DFT results

* orthorhombic vanadium niobium oxide VNbO4 (Cmmm, no. 65), fixed TaNbO4 cell: revTPSS total magnetic moment per atom 0.3 Bohr magnetons per atom
* triclinic sodium manganese oxide Na2Mn3O7 (P-1, no. 2): r2SCAN total magnetic moment per atom 0.8 Bohr magnetons per atom
* tetrataenite (NiFe): optB88-vdW total magnetic moment per atom 1.6 Bohr magnetons per atom [observed: Fe0.5Ni0.5 (alloy, Fm-3m): saturation moment per atom 1.56 μB (single crystal, 300 K, disordered, volume magnetization)]
* cubic Mn-Co compound MnCo (Pm-3m, no. 221): PBE total magnetic moment per atom 2.0 Bohr magnetons per atom
* CdI2-type vanadium ditelluride: r2SCAN+rVV10 total magnetic moment per atom 0.4 Bohr magnetons per atom
* Gd2Ti6Fe8Ge3 (R-3m): PBE+U total magnetic moment per atom 0.5 Bohr magnetons per atom
* orthorhombic nickel cobalt boride NiCo2B (Pnma, no. 62), +2.25% equibiaxial strain in (001), other strain components zero: PBEsol total magnetic moment per atom 0.6 Bohr magnetons per atom
* orthorhombic cobalt nickel boride CoNi3B2 (Fmm2, no. 42), uniaxially strained by +3% along [001]: PBE total magnetic moment per atom 0.1 Bohr magnetons per atom
* monoclinic potassium dithioferrate (KFeS2) (C2, no. 5), fixed KFeSe2 cell: PBE total magnetic moment per atom 0.0 Bohr magnetons per atom
* tetragonal Y-Ni-In compound YNi9In2 (P4/mbm, no. 127): PBE total magnetic moment per atom 0.1 Bohr magnetons per atom
* tetragonal lead iron tantalate (Pb2FeTaO6) (P4/mmm, no. 123), (001) in-plane biaxial strain of +1.6%: HSE06 (remark: not the ground state) total magnetic moment per atom 0.5 Bohr magnetons per atom
* tetragonal tungsten vanadium molybdenum oxide WV2MoO10 (P-4, no. 81), uniaxial ε_[100] = +2%, ε⊥ = 0: PBEsol (remark: doubtful: the k-mesh, or the interpolation on it, may be too coarse) total magnetic moment per atom 0.1 Bohr magnetons per atom
* Sr2ZrRuO6 (I4/m), -1.5% biaxial strain in the (001) plane: r2SCAN total magnetic moment per atom 0.2 Bohr magnetons per atom
* trigonal copper cobalt manganese germanide CuCo2MnGe2 (P-3m1, no. 164), [1-100]–[0001] shear strain: +6.75%: PBEsol total magnetic moment per atom 0.6 Bohr magnetons per atom
* VTaO2Se2 (Cmmm): PBE total magnetic moment per atom 0.0 Bohr magnetons per atom
* orthorhombic cobalt platinum boride CoPtB (Ima2, no. 46): r2SCAN total magnetic moment per atom 0.5 Bohr magnetons per atom
* β-BaV2P4O14: r2SCAN total magnetic moment per atom 0.2 Bohr magnetons per atom
* monoclinic hafnium titanium vanadium oxide Hf2TiVO8 (C2/m, no. 12), (001) in-plane biaxial strain of -2.4%: PBEsol total magnetic moment per atom 0.1 Bohr magnetons per atom
* orthorhombic iron cobalt boride Fe3CoB4 (Imm2, no. 44): AM05 total magnetic moment per atom 0.5 Bohr magnetons per atom
* monoclinic Fe-Ni compound Fe3Ni2 (C2/m, no. 12), uniaxially strained by -1.5% along [001]: PBE total magnetic moment per atom 1.8 Bohr magnetons per atom [observed: unstrained Fe0.6Ni0.4 (alloy, Fm-3m): saturation moment per atom 1.673 μB (5 K, SQUID magnetometry)]
* cubic calcium manganite (CaMnO3) (Pm-3m, no. 221), pressure: 5 GPa: LDA+U total magnetic moment per atom 0.0 Bohr magnetons per atom
* Cu3Au-type PtNi3, pressure: 6 GPa: TPSS total magnetic moment per atom 0.6 Bohr magnetons per atom [observed: PtNi3 (Cu3Au type, Pm-3m) at ambient pressure: saturation moment per atom 0.415 μB (0 K, ordered state)]
* tetragonal gadolinium lanthanum boride Gd3LaB24 (P4/mmm, no. 123): PBE+U total magnetic moment per atom 0.8 Bohr magnetons per atom
* tetragonal barium ruthenium tin oxide Ba2RuSnO6 (P4/mmm, no. 123): PBE total magnetic moment per atom 0.2 Bohr magnetons per atom
* orthorhombic Fe-Co-Pt-Ni compound FeCoPtNi (Pmmm, no. 47), uniaxial ε_[010] = +1.5%, ε⊥ = 0: RPBE total magnetic moment per atom 1.4 Bohr magnetons per atom [observed: unstrained Fe0.25Co0.25Ni0.25Pt0.25 (alloy, Fm-3m): saturation moment per atom 1.464 μB (magnetization isotherm at 50 K)]
* MnFeSSe, nanosheet, -1.2% in-plane uniaxial strain perpendicular to the shortest lattice vector: HSEsol (remark: doubtful) total magnetic moment per atom 0.3 Bohr magnetons per atom
* cubic SrLaFeTiO6 (F-43m, no. 216), uniaxially strained by -0.75% along [111]: PBEsol total magnetic moment per atom 0.1 Bohr magnetons per atom
* K2OsI5Br (I4mm): HSE06 total magnetic moment per atom 0.2 Bohr magnetons per atom
* orthorhombic Co-Ni-Cu compound Co2NiCu2 (Imm2, no. 44): PBEsol total magnetic moment per atom 0.8 Bohr magnetons per atom
* hexagonal iron niobium selenide FeNbSe4 (P-6m2, no. 187), (0001) in-plane biaxial strain of +1.2%: LDA total magnetic moment per atom 0.2 Bohr magnetons per atom
* tetragonal Nb-Mo-Mn compound Nb4Mo6Mn5 (P42/mnm, no. 136): PBE total magnetic moment per atom 0.0 Bohr magnetons per atom
* monoclinic vanadium tin selenide VSnSe4 (P2/m, no. 10): optB86b-vdW total magnetic moment per atom 0.0 Bohr magnetons per atom